Calculated properties

tetragonal WMoC in I-4m2; r2SCAN; bulk modulus: 314 GPa
monoclinic AgAl5 in P2/m; r2SCAN; bulk modulus: 95 GPa
AuCu3-type YSn3 in Pm-3m; PBEsol; bulk modulus: 65 GPa
cubic B4P3N in P-43m; PET-OMat-S (machine-learned potential); bulk modulus: 177 GPa
BeMgZnTe3 in P3m1; PET-OMAD-S (machine-learned potential); bulk modulus: 45 GPa
hcp La; PBEsol; bulk modulus: 27 GPa; vs experiment: La (dhcp, P63/mmc): bulk modulus 27.9 GPa (300 K)
trigonal Pt2Cu3 in P-3m1; PET-OMAD-S (machine-learned potential); bulk modulus: 167 GPa
tetragonal AlB2N3 in I-4m2; PET-MAD-S 1.6 (machine-learned potential); bulk modulus: 297 GPa
hexagonal TiWN2 in P-6m2; PBEsol; bulk modulus: 341 GPa
tetragonal Zr2TaC3 in I4/mmm; PET-OMAD-S (machine-learned potential); bulk modulus: 235 GPa
rhombohedral Mg2Ni3N in R-3m; r2SCAN; bulk modulus: 142 GPa
trigonal Mg3Sb2 in P-3m1, at 1 GPa; PET-OMAD-S (machine-learned potential); bulk modulus: 47 GPa; vs experiment: Mg3Sb2 (trigonal CaAl2Si2-type, P-3m1) at ambient pressure: bulk modulus 38 GPa (300 K, equation of state fit to powder XRD)